{"compound": "In2Al5P3As4", "space_group": "R3m", "system": "pressure: 1 GPa", "method": "PBEsol", "volume [Å³/atom]": 22.9}
{"compound": "Ta2Se3", "space_group": "P21/m", "system": "+3% equibiaxial strain in (001)", "method": "HISS", "volume [Å³/atom]": 20.8}
{"compound": "skippenite (Bi2Se2Te)", "system": "+1.2% axial strain in the [0001] direction", "lab value": "unstrained Bi2Se2Te (R-3m): volume 29.43 Å³/atom (diffraction)", "method": "r2SCAN+D3(BJ)", "volume [Å³/atom]": 31.1}
{"compound": "C6Ge3Si5", "space_group": "R3m", "method": "r²SCAN", "volume [Å³/atom]": 13.0}
{"compound": "Zn3As2", "space_group": "R-3c", "lab value": "Zn3As2 (Pn-3m): volume 19.61 Å³/atom (diffraction)", "method": "PET-MAD-S 1.6 (machine-learned potential)", "volume [Å³/atom]": 18.9}
{"compound": "Mg4LaAl3", "space_group": "P4/mmm", "system": "-2% equibiaxial strain in (100)", "method": "HSE06", "volume [Å³/atom]": 23.5}
{"compound": "PtV2Ge4", "space_group": "R-3m", "method": "HSE06", "remark": "doubtful", "volume [Å³/atom]": 17.5}
{"compound": "CaAu2Si2", "space_group": "I4/mmm", "lab value": "volume 18.70 Å³/atom (diffraction)", "method": "PBEsol", "volume [Å³/atom]": 18.7}
{"compound": "MnGe2SeTe2", "space_group": "I4/mmm", "method": "PET-OMat-S (machine-learned potential)", "remark": "not the ground state", "volume [Å³/atom]": 25.0}
{"compound": "Cu4NiAl5", "space_group": "P4/mmm", "method": "PET-OMat-S (machine-learned potential)", "volume [Å³/atom]": 12.9}
{"compound": "MgZn3S4", "space_group": "P3m1", "method": "PBEsol", "volume [Å³/atom]": 20.0}
{"compound": "MnCoZn2", "space_group": "I4/mmm", "system": "at 3 GPa", "method": "HISS", "volume [Å³/atom]": 13.5}